DFT results

formula, space group, system, method, remark, result, measured
silver, -, "(0001)-oriented film, about 14 Å thick, with Fe for the outermost Ag", PW91, doubtful, magnetization M 1.03 Bohr magnetons per atom, -
TiCoNiAl, P4mm, -, GGA-PBE, -, min. optical phonon freq. at Γ (imag. as negative) 165.2 cm^-1, -
W2SSe3, P3m1, "neutral S vacancy, 24-atom cell", HSE03, -, calculated width of the largest electronic gap close to EF 0.734 eV; calculated HOMO-LUMO gap 0.734 eV, -
GeCSi4(110) slab, P-1, 13.8 Å film, GGA-PBEsol, -, E_vac − E_CBM 4.80 eV, -
ilmenite CdSnO3, R-3, "(0001) surface, 15.0 Å film", GGA-PBEsol, -, E_vac − E_CBM 4.94 eV, -
WMo, P4/mmm, "(110) surface, 6.7 Å film", EAM (force field), -, γ_surf 2.36 J/m^2, -
WMoSTe3, Pmc2_1, "two-dimensional (2D) nanosheet, 2 layers", MS2, doubtful, ionization energy 4.39 eV, -
SiGe(001) slab, C2/c, "11.1 Å film, hydrogen-capped", GGA-PBEsol, -, E_vac − E_CBM 3.74 eV, -
ZrPtS2Te2, Pm, "sheet, 2 layers", LDA, doubtful, E_vac − EF 4.65 eV, -
GeSi2, P3m1, -, GGA-PBEsol, -, mean atomic volume 21.0 Å3/atom, -
MgZnSn2O6, R3, "Al substituting for Zn, 1 in 4", PET-OMat-S (machine-learned potential), -, substitutional energy -2.74 eV, -
yttrium tantalate, P2_1/c, -, GGA-PBE, -, enthalpy of formation -3.27 eV per atom, "YTaO4 (M' monoclinic, P2/c): formation enthalpy = -2067 kJ/mol (powder, 298 K, oxide melt solution calorimetry with literature oxide enthalpies)"
Cs2SrV4O12, P4/mmm, "Vac(Cs)^× defect, 38-atom cell", GGA-PBE, -, average displacement of first-nearest-neighbor atoms away from the defect site 0.045 angstrom; largest displacement magnitude among host-lattice atoms 0.116 angstrom, -
bismuth oxyselenide(101) slab, I4/mmm, 7.4 Å film, GGA-PBEsol, -, ionization energy 4.78 eV, "Bi2O2Se (I4/mmm): ionisation energy = 5.1 eV (n-type, valence band level)"
TaMoC2(11-20) slab, P-6m2, 5.9 Å film, GGA-PBEsol, -, E_vac − EF 4.21 eV, -
3C-silicon carbide, -, -, GGA-PBE, -, compression modulus 212 GPa, bulk modulus = 220 GPa (β)
Ti2WAl9, P4/mmm, "Ga(Al) defect (site 3 of 4), 1 in 18", PET-MAD-S 1.6 (machine-learned potential), -, substitutional energy 0.00 eV, -
platinum dibismuthide(10-10) slab, P31m, 17.3 Å film, r2SCAN+SOC, -, calculated bandgap 0.00 eV, "bulk PtBi2 (trigonal layered, P31m): band gap = 0 eV (metallic, no gap)"
Ti3C2F, P-4m2, -, r²SCAN, -, compression modulus 167 GPa, -
Ta2O5, Cmmm, "W substituting for Ta, 12.5% W", GGA-PBEsol, -, a-axis lattice constant 3.841 angstrom; b-axis lattice constant 12.97 angstrom; cell length c 3.856 angstrom; average nearest-neighbor distance at the 6-coordinate dopant site 1.950 angstrom; relative variation of the volume per atom -0.575 %, -
TaW3S4Se4, P3m1, "Sb(W) defect (site 1 of 3), 1 in 9", r2SCAN+rVV10, -, density of states within about 0.4 eV of the Fermi energy 0.256 states/eV per atom, -
AgBiOTe, P4/nmm, -, SevenNet-l3i5 (machine-learned potential), -, enthalpy of formation -0.59 eV per atom, -
AgInSn(010) slab, Cm, 10.6 Å film, GGA-PBE, -, E_vac − EF 4.04 eV, -
K3Ag6Nb2PS12, I222, -, GGA-PBE, -, enthalpy of formation -0.63 eV per atom, -